Q: What does r2SCANh give for LiBO₂ [R3, No. 146]?
A: The volume per atom is 11.0 A^3/atom.
In experiments on LiBO2 (P21/c), the volume is 9.26 Å³/atom (diffraction).

Q: What does r2SCAN meta-GGA give for Cs3AgFeO4 [C2/c]?
A: The volume per atom is 21.8 A^3/atom.

Task: estimate the r2SCAN+D3 result for Os3C4O4I8 [C2/m].
Answer: volume per atom 27.5 A^3/atom

Task: estimate the DFT (PBE) result for the chromium hafnium oxide CrHf₂O₅ [C2/m, No. 12].
Answer: volume per atom 13.9 A^3/atom

Task: estimate the r2SCAN+rVV10 result for Rb2BaMgBr6 [Fm-3m].
Answer: volume per atom 37.4 A^3/atom

Task: estimate the DFT (PBE) result for the magnesium osmium silicide MgOs₂Si₂ [I4/mmm, No. 139].
Answer: volume per atom 16.2 A^3/atom

Q: What does DFT (PBEsol) give for the scandium titanium telluride Sc₂Ti₃Te₄ [C2/m, No. 12]?
A: The volume per atom is 22.7 A^3/atom.

Task: estimate the DFT (PBE) result for the lanthanum iridium germanide LaIrGe [P2₁3, No. 198].
Answer: volume per atom 23.3 A^3/atom

Task: estimate the DFT (PBE) result for the iron germanide FeGe₂ [I4/mcm, No. 140].
Answer: volume per atom 14.4 A^3/atom

Task: estimate the r2SCAN meta-GGA result for the zirconium tantalum molybdenum carbide Zr₆Ta₂Mo₂C₉ [R-3m, No. 166].
Answer: volume per atom 12.5 A^3/atom

Task: estimate the r2SCAN meta-GGA result for the scandium nickel nitride ScNi₃N [Pm-3m, No. 221].
Answer: volume per atom 11.3 A^3/atom

Q: What does r2SCAN meta-GGA give for intermetallic Fe₂TiAl [P4/mmm, No. 123]?
A: The volume per atom is 12.8 A^3/atom.

Q: What does r2SCAN meta-GGA give for NaGeOsO6 [P312]?
A: The volume per atom is 12.5 A^3/atom.

Task: estimate the HSE06 hybrid DFT result for MnLi₄O₄F [I-4, No. 82].
Answer: volume per atom 10.3 A^3/atom

Task: estimate the r2SCAN+rVV10 result for KLiS [P4/nmm].
Answer: volume per atom 21.2 A^3/atom

Task: estimate the DFT (PBE) result for the manganese cobalt boride MnCoB [Fmmm, No. 69].
Answer: volume per atom 8.8 A^3/atom

Q: What does DFT (PBE) give for Heusler AlTiCo₂ [Fm-3m, No. 225]?
A: The volume per atom is 12.4 A^3/atom.

Q: What does r2SCAN meta-GGA give for Rb2Li4UO6 [P-3m1]?
A: The volume per atom is 14.0 A^3/atom.

Q: What does r2SCAN+D4 give for Nb₂B₃Br₁₅ [P3, No. 143]?
A: The volume per atom is 36.4 A^3/atom.

Task: estimate the r2SCAN meta-GGA result for Eu3Ga8 [Immm].
Answer: volume per atom 21.9 A^3/atom
Experimentally, Eu3Ga8 (Immm) has a volume of 22.66 Å³/atom (diffraction).

Task: estimate the r2SCAN+D4 result for AsS2BrF6 [P1].
Answer: volume per atom 17.0 A^3/atom

Task: estimate the r2SCAN meta-GGA result for intermetallic LaRhSn [Pnma, No. 62].
Answer: volume per atom 23.2 A^3/atom

Q: What does DFT (PBE) give for CrCoAsO₆ [P4₂nm, No. 102]?
A: The volume per atom is 9.4 A^3/atom.

Task: estimate the DFT (PBE) result for tetragonal LaOCl [P4/nmm, No. 129].
Answer: volume per atom 19.9 A^3/atom
Measurements on it find a volume of 19.47 Å³/atom (293 K, diffraction).